Computed values

According to B3PW91, silver aluminum disulfide [P3m1] has a theoretical smallest direct gap of 3.217 eV. Measurements on AgAlS2 (I-42d) find a band gap of 3.19 eV (single crystal, 300 K, thermoreflectance).